Crystal; Symmetry; System; Theory; Remark; Result; experiment
Si5Ge3C2; Cm; -; PET-OMAD-S (machine-learned potential); -; bulk modulus K 108 GPa; -
Ag5Cu4; I4mm; neutral silver vacancy defect (VAg) (site 4 of 5), 36-atom cell, Ag-rich; r²SCAN; -; defect formation energy 0.90 eV; -
CdZn2S3; Cmc21; -; GGA-PBEsol; -; mean atomic volume 20.9 Å³/atom; -
Hf6Ga2N; P-3m1; -; GGA-PBEsol; -; mean atomic volume 17.7 Å³/atom; -
NbV2C2; R-3m; -; BEEF-vdW; -; mean density of states in a window of roughly ±0.4 eV centred on E_F 0.561 states/eV per atom; -
Pt2Pd4In; C2/m; -; GGA-PBEsol; -; mean atomic volume 15.2 Å³/atom; -
MgPd5Al4; P4/mmm; (101) face, 8.9 Å film; r2SCAN+SOC; -; mean density of states in a window of roughly ±0.2 eV centred on E_F 0.369 states/eV per atom; -
ordered HgSn0.5Si0.5As2; I-4; lithium incorporated on the mercury sublattice (LiHg) (site 2 of 2), 1 in 8; HSE06; -; "theoretical maximum bandgap in the neighbourhood of the Fermi energy 0.337 eV; theoretical electronic gap between occupied and empty levels 0.000 eV"; -
TiZn3; -; (0001)-cut slab, about 8 Å thick; HISS; -; mean density of states in a window of roughly ±0.2 eV centred on E_F 0.318 states/eV per atom; -
MgPb4S2Se3; R3m; (11-20) face, 4.2 Å film; HSE06; doubtful: the cells may differ in a second way, such as a distortion that only some of them made, so their differences needn't come from the stated change; surface formation energy 0.15 J m⁻²; -
NbMoS3Se; Cm; Bi substituting for Se (next to 3 Mo), 1 in 6; HSE06+D3(BJ); doubtful: the cell isn't fully relaxed; "mean density of states in a window of roughly ±0.4 eV centred on E_F 0.215 states/eV per atom; spin polarization near the Fermi level 4.15 %; total magnetization of the cell 0.851 μB; maximum atom-resolved spin moment 0.317 μB"; -
SrAg2GaSn; I4mm; indium incorporated on the silver sublattice (InAg), 1 in 10; r²SCAN; -; "a-axis lattice constant 4.641 Å; lattice constant c 11.10 Å; average distance from the dopant site to its 4 nearest neighbors 2.824 Å; ΔV_atom/V_atom 1.084 %"; -
Mg6MnFeO8; P4/mmm; sulfur incorporated on the oxygen sublattice (SO) (next to 6 Mg), 1 in 16; r²SCAN; -; "a-axis lattice constant 4.319 Å; lattice constant c 8.703 Å; average distance from the dopant site to its 6 nearest neighbors 2.316 Å; ΔV_atom/V_atom 5.490 %"; -
Sr3ScCrO6; R-3c; nitrogen incorporated on the oxygen sublattice (NO), 1 in 24; r²SCAN; not the ground state; "a-axis lattice constant 9.701 Å; lattice constant c 10.91 Å; average distance from the dopant site to its 2 nearest neighbors 1.999 Å; ΔV_atom/V_atom 0.247 %"; -
ordered CdSe0.75Te0.25; P3m1; phosphorus incorporated on the selenium sublattice (PSe) (site 1 of 6), 1 in 18; r²SCAN; -; theoretical electronic gap between occupied and empty levels 0.000 eV; -
PrCu2P2; P4/nmm; -; r²SCAN; -; net magnetization 0.44 μB per atom; -
Ag3TeSe4; Pmn21; (110) face, 11.0 Å film; HSE06; -; E_vac − E_VBM 5.79 eV; -
ordered K0.5Na0.5TaS3; Cm; -; GGA-PBEsol; -; "G_VRH 17.47 GPa; VRH-averaged elastic modulus E 45.04 GPa; frequency of the highest optical mode at Γ in the computed cell 451.8 cm-1; ν (Hill average) 0.289; polycrystalline longitudinal elastic wave velocity v_l 3.573 km s⁻¹; speed of sound (shear waves, polycrystal) 1.946 km s⁻¹"; -
strontium tetraborate; Pmn21; nitrogen incorporated on the oxygen sublattice (NO) (site 3 of 4), 1 in 28; GGA-PBEsol; doubtful: the cell isn't fully relaxed; "total magnetization of the cell 1 μB; maximum atom-resolved spin moment 0.449 μB"; -
Hf2VS3Se3; Cm; -; LDA; -; "mean density of states in a window of roughly ±0.2 eV centred on E_F 0.519 states/eV per atom; spin polarization near the Fermi level 86.06 %; maximum atom-resolved spin moment 1.187 μB"; -
Fe2Ru3Co4Ni; Pm; -; GGA-PBEsol; -; net magnetization 0.99 μB per atom; -
Pb4GeTe5; C2/m; neutral tellurium vacancy defect (VTe) (site 2 of 3), 30-atom cell; r²SCAN; -; "average outward breathing displacement of the defect's nearest neighbours -0.170 Å; largest atomic shift in the host crystal 0.424 Å"; -
CaSnO3; R-3; -; B1WC; -; "theoretical maximum bandgap in the neighbourhood of the Fermi energy 4.586 eV; theoretical electronic gap between occupied and empty levels 4.586 eV"; band gap = 4.4 eV (powder, optical absorption)
Sc4PdNi3; R-3m; -; HSE03; -; mean density of states in a window of roughly ±0.4 eV centred on E_F 0.557 states/eV per atom; -
zinc tetraborate; Cmcm; germanium incorporated on the boron sublattice (GeB) (site 1 of 2), 1 in 16; r²SCAN; -; ΔE_sub 5.57 eV; -
ZrPd6Zn; P4/mmm; -; HSE06; -; mean density of states in a window of roughly ±0.4 eV centred on E_F 0.380 states/eV per atom; -
CaCoNiGe2; I-4m2; (100) face, 4.0 Å film; r²SCAN; -; surface formation energy 1.34 J m⁻²; -
WRu3; I4/mmm; (100) face, 9.5 Å film; AM05; -; theoretical energy band gap 0.00 eV; -
ZrPd6Ga; P4/mmm; silver incorporated on the palladium sublattice (AgPd) (next to 2 Ga, 8 Pd and 2 Zr), 1 in 24; GGA-PBEsol; -; ΔE_sub 0.52 eV; -
Mg4LaCu; P-62m; neutral Mg-on-La antisite, 54-atom cell; LDA; -; mean density of states in a window of roughly ±0.4 eV centred on E_F 0.632 states/eV per atom; -
HfW3N2; P4mm; neutral tungsten vacancy defect (VW) (site 3 of 3), 24-atom cell; HSEsol; -; mean density of states in a window of roughly ±0.4 eV centred on E_F 0.345 states/eV per atom; -
ordered BiSeCl0.5I0.5; P3m1; titanium incorporated on the bismuth sublattice (TiBi) (6-fold site), 1 in 8; DD-r2SCANH; -; "theoretical electronic gap between occupied and empty levels 1.676 eV; total magnetization of the cell 1 μB; maximum atom-resolved spin moment 0.900 μB"; -